Computed values

| Crystal | Space group | Method | Result | measured |
|---|---|---|---|---|
| CaF2 | P42/mnm | r2SCAN | cell volume per atom 15.8 Å3/atom | CaF2 (Fm-3m): volume 13.59 Å³/atom (diffraction) |
| MnFe2TcO6 | P-1 | r2SCAN+U | maximum atomic magnetic moment μ_max 3.98 μ_B; saturation magnetisation μ_0M_s 0.22 T; E(lowest non-FM order) − E(FM) -170 meV per magnetic atom | - |
| GdYO3 | P3m1 | r2SCAN | net spin moment 0.00 Bohr magnetons per atom | - |
| BiSI | I41md | HSE06 | calculated lowest direct bandgap 2.76 eV | BiSI (Pnma): smallest direct gap 1.63 eV (room-temperature photoluminescence peak) |